{"formula": "Ga3AlP3As", "sg": "Cm", "xc": "DFT-PBE", "volume [Å3/atom]": 22}
{"formula": "rhombohedral ScSbSeTe2", "sg": "R3m, no. 160", "xc": "LDA (VWN)", "remark": "doubtful", "density of states N(E) averaged over approximately E_F ± 0.2 eV [states/eV per atom]": 0.024}
{"formula": "rutile (titania)", "case": "(110) surface, slab thickness = 6.5 Å", "xc": "DFT-PBE", "remark": "doubtful: it includes the strain energy of another functional's geometry", "γ_surf [J/m2]": 0.3, "measured": "TiO2 (rutile, P42/mnm): mean surface energy 2.2 J/m² (anhydrous surface)"}
{"formula": "Ti3CN2", "sg": "C2/c", "case": "(010) surface, 9.0 Å film", "xc": "DFT-PBEsol", "γ_surf [J/m2]": 3.6}
{"formula": "rhombohedral ScTaC2", "sg": "R-3m, no. 166", "xc": "PET-OMAD-S (machine-learned potential)", "bulk modulus K [GPa]": 225}
{"formula": "NaLiAl2Se4", "sg": "C2221", "case": "(110) surface, 13.2 Å film", "xc": "PBEsol+D3", "ionization energy [eV]": 5.3}
{"formula": "rhombohedral NiSb2Te4", "sg": "R-3m, no. 166", "case": "sheet, 1 layer thick", "xc": "vdW-DF-C09", "work function Φ [eV]": 4.3}
{"formula": "3C-SiC", "sg": "F-43m", "case": "(110) surface, 4.6 Å film, hydrogen-capped", "xc": "HSE06@PBE", "computed minimum direct energy gap [eV]": 3.856, "measured": "bulk SiC (3C, F-43m): smallest direct gap 6.0 eV (298 K)"}
{"formula": "hexagonal BiTaSe4", "sg": "P-6m2, no. 187", "case": "Pb incorporated on the Bi sublattice, (0001)-oriented, in-plane biaxial strain of -1.5%, 1 of 4 sites doped", "xc": "PET-OMat-S (machine-learned potential)", "remark": "doubtful: it includes the strain energy of another functional's geometry", "substitutional energy [eV]": 0.1}
{"formula": "orthorhombic perovskite barium zirconium sulfide", "case": "(100) surface, slab thickness = 14.2 Å", "xc": "HSE06@PBE", "electron affinity [eV]": 4.3}
{"formula": "monoclinic ordered Ga0.6Al0.4P0.6As0.4", "sg": "Cm, no. 8", "case": "Ni incorporated on the Al sublattice (next to 1 As and 3 P), 1 in every 6 substituted", "xc": "DFT-PBEsol", "remark": "doubtful: the moment doesn't fit the electron count, so bands are partly filled on this k-mesh", "net spin magnetisation per cell [Bohr magnetons]": 1.548, "largest local spin magnetic moment μ_spin [Bohr magnetons]": 0.654}
{"formula": "trigonal CoNi2Al3", "sg": "P-3m1, no. 164", "case": "(10-10) surface, slab thickness = 14.0 Å", "xc": "DFT (r2SCAN)", "density of states N(E) averaged over approximately E_F ± 0.2 eV [states/eV per atom]": 0.594}
{"formula": "monoclinic CdZn5Se5Te", "sg": "Cm, no. 8", "xc": "DFT (r2SCAN)", "a [Å]": 15.24, "cell parameter along the b axis [Å]": 4.104, "lattice parameter c [Å]": 9.830}
{"formula": "orthorhombic BaSi6N8", "sg": "Imm2, no. 44", "xc": "r2SCAN+D4", "computed maximum gap around the Fermi energy [eV]": 3.774, "computed energy gap between occupied and unoccupied states [eV]": 3.774}
{"formula": "monoclinic MgPb2S2Se", "sg": "C2/m, no. 12", "xc": "DFT-PBE", "computed maximum gap around the Fermi energy [eV]": 0.537, "computed energy gap between occupied and unoccupied states [eV]": 0.537}
{"formula": "monoclinic Ta2NbC3", "sg": "C2/m, no. 12", "case": "S incorporated on the C sublattice (site 2 of 2), 1 in every 15 substituted", "xc": "DFT-PBEsol", "substitutional energy [eV]": 0.9}
{"formula": "hexagonal ordered W0.75Mo0.25Se2", "sg": "P-6m2, no. 187", "xc": "r2SCAN+rVV10", "computed maximum gap around the Fermi energy [eV]": 1.034, "computed energy gap between occupied and unoccupied states [eV]": 1.034}
{"formula": "low cristobalite (silicon dioxide)", "xc": "BKS (force field)", "volume [Å3/atom]": 13, "measured": "volume 14.11 Å³/atom (10 K, diffraction)"}
{"formula": "triclinic ordered Al0.5In1.5PO5", "sg": "P1, no. 1", "xc": "DFT-PBEsol", "formation energy [eV atom⁻¹]": -2.1}
{"formula": "triclinic In2Ga2ScAlN6", "sg": "P1, no. 1", "xc": "DFT (LDA)", "volume [Å3/atom]": 13}
{"formula": "rhombohedral Li4Ag2PbBi", "sg": "R3m, no. 160", "case": "Al incorporated on the Li sublattice (next to 4 Ag and 4 Li), 1 in every 16 substituted", "xc": "DFT-PBEsol", "a [Å]": 4.720, "lattice parameter c [Å]": 23.29, "⟨d⟩ from the doped site to its 8 NNs [Å]": 2.856, "change in average atomic volume [%]": 0.744}
{"formula": "tetragonal TiTaAl6", "sg": "P4/mmm, no. 123", "case": "neutral Al-on-Ta antisite, periodic cell with 32 atoms", "xc": "DFT-PBE", "average outward relaxation of the first-neighbor shell around the defect [Å]": 0.028, "largest displacement of a host atom [Å]": 0.055}
{"formula": "C (carbon)", "case": "substitutional O in a sheet, 1 in every 32 substituted", "xc": "HSE03", "computed maximum gap around the Fermi energy [eV]": 0.729, "computed energy gap between occupied and unoccupied states [eV]": 0.714}
{"formula": "rhombohedral Al2O3 (aluminium oxide)", "sg": "R3m, no. 160", "case": "(11-20) surface, slab thickness = 6.0 Å", "xc": "DFT (r2SCAN)", "γ_surf [J/m2]": 1.3, "measured": "Al2O3 (phase not stated): mean surface energy 0.905 J/m² (polycrystal)"}